Simulation summary

According to DFT (r2SCAN), NaHgS (C2/m) has a polycrystalline transverse sound velocity of 1.203 km/s and a Debye characteristic temperature from elastic data of 134.9 K.
At the DFT (r2SCAN) level, CdSn3S4 (Pm-3m) (keeping the Sn3ZnS4 lattice) shows a Poisson's ratio (Hill) of 0.309, a longitudinal sound velocity v_l (polycrystalline) of 4.622 km/s, a polycrystalline transverse sound velocity of 2.428 km/s and a Debye characteristic temperature from elastic data of 286.8 K.
At the MS-PBEl level, Pd2Ru3Ta3 (Pmmm) shows a N(E) within ~0.2 eV of E_F of 0.708 states/eV per atom.
At the DFT (r2SCAN) level, BaSrZr2O6 (R3m) (at 20 GPa) shows a mean atomic volume of 13.2 Å^3/atom.
According to hybrid DFT (HSE06), Cu4P3Se4 (P-1) has a theoretical minimum direct band gap of 1.937 eV.
According to DFT (PBEsol), SnAl8 (I4/mmm) has a bulk modulus K of 74 GPa.
At the DFT (LDA) level, Fe4Ti3Mg (R-3m) shows a magnetic moment of 0.18 Bohr magnetons per atom.
At the DFT (PBEsol) level, Y4Ba3O9 (R3) (under biaxial strain of -2.4% in the (0001) plane) shows a unit-cell parameter a of 5.901 angstrom, a c lattice constant of 25.68 angstrom, a density of 5.863 g/cm^3, a mean nearest-neighbour distance of 2.269 angstrom, a shortest bond length from Y to its first coordination sphere of 2.175 angstrom and a largest Y–ligand distance in the first coordination shell of 2.400 angstrom. In experiments on unstrained Y4Ba3O9 (R3), a = 6.11, c = 25.187 Å (293 K, X-ray and neutron powder diffraction).
According to r2SCAN+rVV10, MoSe2 (P-6m2) (at 1 GPa) has a m_h* (harmonic average over directions) of 0.983 m₀. Experimentally, MoSe2 (phase not stated) has a hole mass of 0.75 m_e (monolayer, spin-resolved, heavier of two spin-split valence bands).
At the DFT (r2SCAN) level, GaAlPd5Cd (I4mm) shows a N(E) within ~0.2 eV of E_F of 0.332 states/eV per atom.
According to HSE06@PBE, zirconia (ZrO2) (C2/m) has a theoretical band gap of 6.36 eV. Experiment gives ZrO2 (phase not stated) a band gap of 5.8 eV (indirect).
According to DFT (r2SCAN), LuNi6Se8 (Fm-3m) (on the lattice of LuCu6Se8) has a N(E) within ~0.4 eV of E_F of 1.115 states/eV per atom.